Calculated properties

At the GGA-PBEsol level, TaNb5As2P4 (Imm2) shows an atomic volume of 16.1 Å3/atom. As measured, BaZrO3 (Pm-3m) at ambient pressure has a volume of 14.73 Å³/atom (diffraction). According to GGA-PBE, cubic barium zirconate (Pm-3m) (3 GPa) has an atomic volume of 14.9 Å3/atom.